Benchmark for face-centered tetragonal In

C12. Calculations give 40.89 GPa with r²SCAN, 14.5 GPa with vdW-DF2, 22.7 GPa with RPBE, 44.29 GPa with LDA, 17.87 GPa with PET-OMat-S (machine-learned potential), 28.9 GPa with MS2, 39.7 GPa with r²SCAN+SOC, 22.8 GPa with optB86b-vdW, 22.5 GPa with rev-vdW-DF2, 34.98 GPa with PBE+D3(BJ), 40.1 GPa with PBEsol, 26.7 GPa with SCAN, 35.4 GPa with PET-MAD-S 1.6 (machine-learned potential) and 30.42 GPa with PBE. Measurements give 40.1 GPa (body-centered tetragonal, single crystal, 298 K, adiabatic) and 40 GPa (single crystal).

Shear modulus. Calculations give 4.54 GPa with PBEsol, 8.82 GPa with AM05, 2.52 GPa with rVV10, 4.6 GPa with PBE+D3, 2.97 GPa with BEEF-vdW, 3.5 GPa with PBE, 8.83 GPa with MS2, 7.62 GPa with LDA, 5.72 GPa with r²SCAN, 2.94 GPa with optB88-vdW, 2.35 GPa with vdW-DF2, 7.37 GPa with vdW-DF3-opt2, 4.46 GPa with PBE+D3(BJ) and 7.8 GPa with optB86b-vdW. Experiment gives 3.68 GPa (A6), 3.63 GPa (A6 (tetragonal)) and 3.73 GPa (face-centred tetragonal).

C33. Calculations give 44.2 GPa with vdW-DF3-opt2, 51.3 GPa with AM05, 43.2 GPa with rev-vdW-DF2, 41.8 GPa with r²SCAN, 50.9 GPa with vdW-DF-cx, 48.87 GPa with PBEsol, 35.2 GPa with revPBE, 19.6 GPa with vdW-DF2, 43.14 GPa with PBE+D3, 38.9 GPa with PBE, 52.95 GPa with LDA, 48.41 GPa with PET-OMat-S (machine-learned potential), 56.3 GPa with revTPSS and 33.8 GPa with RPBE. Measurements give 45.3 GPa (bct, single crystal, 300 K), 44.4 GPa (single crystal, 293 K) and 45.1 GPa (tetragonal, single crystal).

Electron-phonon coupling. Calculations give 0.926 with PBEsol, 1.13 with linear response in r²SCAN and 1.214 with r²SCAN. In the lab it is 0.81, 0.805 (inversion of superconducting tunnelling spectra), 0.85 (point-contact (transport-like) lambda, free-electron model, point-contact spectroscopy) and 0.834 (fct, tunnelling spectroscopy).

Debye temperature. Calculations give 61.9 K with vdW-DF2, 85.9 K with revPBE, 90.5 K with r²SCAN, 113 K with optB86b-vdW, 107 K with rev-vdW-DF2, 89.3 K with optB88-vdW, 64.5 K with rVV10, 79.91 K with PBE, 113 K with LDA, 90.99 K with PBE+D3, 89.31 K with PBE+D3(BJ), 71.7 K with SCAN, 120 K with vdW-DF-cx and 88.9 K with PBEsol. Measurements give 109 K (tetragonal), 108 K (tetragonal, 0 K, calorimetric) and 112 K (calorimetric, low-temperature limit).

Superconducting temperature. Calculations give 4.2 K with r²SCAN, by McMillan's formula, 4.6 K with r²SCAN, by Allen and Dynes formula, 4.2 K with r²SCAN and 4.2 K with isotropic Eliashberg theory in r²SCAN. In the lab it is 3.41 K (at 1 atm).